Calculated properties

With PBEsol, we obtain for YInO₃ [R3c] (remark: without LO-TO splitting) a maximum zone-center phonon frequency (no LO-TO splitting) of 578 cm^-1. Measurements on YInO3 (P63cm) find a highest zone-centre phonon of 611 cm⁻¹ (powder, 295 K, Raman).

Calculations on HgMg₂SeTe₂ [P3m1] ((0001)-plane biaxial strain: +1.2%) with PET-OMAD-S+D3(BJ) (machine-learned potential) (remark: without LO-TO splitting) yield a maximum zone-center phonon frequency (no LO-TO splitting) of 292 cm^-1.